Ti2ZrSe6 (C2/m, #12), (001) in-plane biaxial strain of +2%
functional: HSE06+D3(BJ)
remark: doubtful
calculated minimum direct energy gap: 0.504 eV

C10H8N2S2 (P21/c, #14)
functional: DSH
calculated minimum direct energy gap: 5.288 eV

Ni2Lu2O7 (Fd-3m, #227)
functional: BEEF-vdW
calculated minimum direct energy gap: 0.668 eV

ordered Ga0.75Al0.25Se0.5S0.5 (P3m1, #156), ε_[1-100] = -1.2%, uniaxial
functional: HSE06+D3
calculated minimum direct energy gap: 2.701 eV
hole eff. mass (directional harmonic avg.): 0.535 m0
strain energy Es: 1.113 meV/atom
applied uniaxial stress (σ > 0 for tension): -1.217 GPa

alpha-PbO (P4/nmm, #129), ε_[110] = +1%, uniaxial
functional: MN15-L
calculated minimum direct energy gap: 2.730 eV
lab value: unstrained PbO (P4/nmm): smallest direct gap 2.84 eV (300 K, optical absorption)

wurtz-stannite GaCd2AgS4
functional: TASK
calculated minimum direct energy gap: 2.517 eV
lab value: optical gap 2.15 eV (orthorhombic, 300 K)

TlK2PO4 (Imm2, #44)
functional: DFT-HSE06
calculated minimum direct energy gap: 5.059 eV
hole eff. mass (directional harmonic avg.): 1.181 m0

Hg2TlCsSb2 (P-3m1, #164)
functional: r²SCANh
calculated minimum direct energy gap: 0.193 eV

RbBrCl2 (R-3m, #166)
functional: GW (G0W0@PBE)
calculated minimum direct energy gap: 5.287 eV

ordered RbTe0.5Se0.5S2 (P1, #1), ε_[001] = -1.2%, uniaxial
functional: DFT-r2SCAN
calculated minimum direct energy gap: 1.443 eV

HgGaAlSe3Te (P1)
functional: DFT-HSE06
calculated minimum direct energy gap: 2.011 eV
hole eff. mass (directional harmonic avg.): 0.323 m0

Ga4B3Sb7 (R3, #146)
functional: DD-r²SCANH
calculated minimum direct energy gap: 1.442 eV